Calculated properties

[HSE] orthorhombic ZnIn2SnO6 (Ibca): mean atomic volume = 12 Å3/atom
[r2SCAN+rVV10] rhombohedral Bi2SnTe4 (R-3m) (remark: without spin-orbit coupling): calculated band gap = 0.8 eV
[r²SCAN] monoclinic Ba3Ti3O8 (C2/m), V(O)^{0}: vacancy-induced change in total magnetic moment = -1.7 μB
[HSE] orthorhombic SrLuCuS3 (Cmcm): calculated lowest direct bandgap = 2.49 eV
[r²SCAN] orthorhombic Rb2Sn3O7 (Pnma): formation enthalpy = -1.9 eV per atom
[r²SCAN] MnGaAl (Amm2): mean atomic volume = 16 Å3/atom
[r2SCAN+rVV10] rhombohedral Cu2Cd3P10 (R3m), (11-20) slab: E_surf = 0.9 J/m2
[r²SCAN] tetragonal Cu16Al32F (I-42m), non-spin-polarized: D_calc = 4.49 g/cc, cohesive energy of the solid = 3.85 eV per atom, DOS at the Fermi level = 0.303 per eV per atom
[LDA] orthorhombic YIrSi (Pnma), (201) slab: E_surf = 1.8 J/m2
[r²SCAN] hexagonal ErPtP (P-6m2): formation enthalpy = -1.5 eV per atom
[r²SCAN] B19 MoRh (Pmma): mean atomic volume = 14 Å3/atom
[r²SCAN] tetragonal CaMn2Ge2 (I4/mmm): mean formation energy of a set of vacancies = 1.52 eV
[r2SCAN+rVV10] rhombohedral CuSn15Te16 (R3m), (02-21) slab: E_surf = 0.3 J/m2
[r2SCAN+rVV10] monoclinic Ag3HfF7 (Cm), V(Ag)^{0}: vacancy-induced change in total magnetic moment = 0.99 μB
[r2SCAN+rVV10] cubic K6HgCl8 (Fm-3m): bulk modulus B = 19 GPa
[RPBE] rock-salt HfC (Fm-3m), (100) surface (remark: on (100), O next to Hf, H to C): RPBE dissociative adsorption energy of H2O (adjacent fragments) = -0.68 eV
[r²SCAN] cubic Ti2C: bulk modulus B = 148 GPa
[HSE] monoclinic Cu2HgIn2S5 (Cm): calculated lowest direct bandgap = 0.80 eV, D_calc = 5.32 g/cc, formation energy with respect to competing phases = 10 meV/atom
[r²SCAN] triclinic Ca2V2O7 (P-1), gap: HSE06, wavelength: 589, thickness: 500: calculated Kane energy at the minimum direct band gap = 0.00 eV
[r²SCAN] cubic RuSn (Pm-3m): net spin moment = 0.0 μ_B/atom
[r2SCAN+rVV10] monoclinic Ta4MoS10 (Cm): D_calc = 6.56 g/cc, formation energy with respect to competing phases = -2 meV/atom, cohesive energy of the solid = 5.84 eV per atom, DOS at the Fermi level = 0.23 per eV per atom
[HSE] monoclinic Sr8Mn4SnGe7O4S24 (Cm): calculated band gap = 3.4 eV
[r²SCAN] tetragonal Li4OCl2 (I4/mmm): modulus of rigidity (G) = 29 GPa, Young's modulus of elasticity = 72 GPa
[r²SCAN] Co2Al (P-3m1): modulus of rigidity (G) = 108 GPa, Young's modulus of elasticity = 269 GPa
[r2SCAN+rVV10] orthorhombic AgZn3InS5 (C2221), (310) slab: E_surf = 0.7 J/m2
[r2SCAN+rVV10] Y2RhGa3 (Cm): mean atomic volume = 19 Å3/atom
[r2SCANh] tetragonal Mg8Zn7GeSi16As32 (I-4): calculated band gap = 0.6 eV
[r²SCAN] cubic TmPaTc2 (Fm-3m): formation enthalpy = -0.2 eV per atom
[GGA-PBEsol] tetragonal V5Si3 (I4/mcm), (100) slab: E_surf = 2.9 J/m2
[r²SCAN] Y4Co4Ga (C2/m), (20-1) surface: E_surf = 1.2 J/m2
[r2SCAN+rVV10] orthorhombic Na4SiSe4 (Pnma): mean atomic volume = 25 Å3/atom; vs observed: volume = 25.83 Å³/atom (294 K, diffraction)
[TASK] zircon-type YAsO4 (I41/amd): calculated smallest vertical gap minus fundamental gap at the TASK level = 0.00 eV